In3Ga2ScN6 (C2/m), +1% uniaxial strain parallel to [001] | mBJ | m_e*: 0.19 m_0
ScInCu2O4 (P-31m) | DFT-PBE | m_e*: 0.62 m_0
GaCuCl4 (P2/m) | r2SCAN+D3(BJ) (remark: doubtful) | m_e*: 0.70 m_0
defect chalcopyrite ZnGa2S4 (I-4), +1% uniaxial strain along [100] | DFT-PBEsol | m_e*: 0.22 m_0
SrCa2F6 (I4/mmm) | r2SCAN+D3(BJ) | m_e*: 0.60 m_0
GeSi5N8 (I-4), -0.8% biaxial strain in the (001) plane | GFN1-xTB (tight binding) | m_e*: 0.92 m_0
TiGeO4 (Pmn21), fixed SnGeO4 cell | MS2 | m_e*: 0.42 m_0
ordered In0.8Al0.2P (R3m) | DFT (LDA) | m_e*: 0.08 m_0
Mo4SeTe7 (Pm) | GLLB-SC (remark: doubtful) | m_e*: 0.53 m_0
Ti2N2ClBr (Pmm2) | MS2 (remark: doubtful) | m_e*: 0.43 m_0
ZnGeO3 (R3c), on the lattice of ZnSnO3 | DFT-PBEsol (remark: doubtful: the gap is so narrow that the bands may be inverted) | m_e*: 0.13 m_0
K6Si2O7 (P21/c), +0.8% uniaxial strain parallel to [010] | DFT (LDA) | m_e*: 0.47 m_0
Ga5InN6 (Cm), +3% strain along [001], no Poisson relaxation | GLLB-SC | m_e*: 0.14 m_0
Pb4S3Se (C2/m) | DFT-r2SCAN (remark: doubtful) | m_e*: 0.17 m_0
Sc5AlN6 (R32) | DFT-r2SCAN | m_e*: 0.47 m_0
zinc-blende InP (F-43m), +2% uniaxial strain parallel to [111] | r2SCAN+rVV10 | m_e*: 0.07 m_0; vs measured: unstrained InP (zincblende, F-43m): electron mass 0.077 m_e (300 K)
Al2YLaO6 (P4/mmm), sheared by +1.5% between the [110] and [001] axes | vdW-DF-cx | m_e*: 0.50 m_0
ordered In0.25Al0.75N (P3m1), 6 GPa | DFT-PBEsol | m_e*: 0.28 m_0
ordered MoS1.75Se0.25 (P3m1) | PBE+D3(BJ) | m_e*: 0.65 m_0
19H-SiC (P3m1) | GFN1-xTB (tight binding) | m_e*: 0.61 m_0; vs measured: SiC (α, wurtzite, P63mc): electron mass 0.6 m_e
GeSi7 (P-4m2), -2% biaxial strain in the (001) plane | DFT-PBE | m_e*: 0.39 m_0
ordered Ba0.5Sr0.5HfO3 (P4/mmm), +0.5% uniaxial strain parallel to [001] | DFT-PBE | m_e*: 0.49 m_0
Bi2O3 (P-3m1) | revTPSS | m_e*: 0.25 m_0
cubic SrTiO3 (Pm-3m), at 10 GPa | rSCAN | m_e*: 0.57 m_0; vs measured: SrTiO3 (Pm-3m): electron mass 1.8 mₑ (roughly, a density-of-states mass, at light doping, below 9 K, from the electronic specific heat, on Nb-doped single crystals)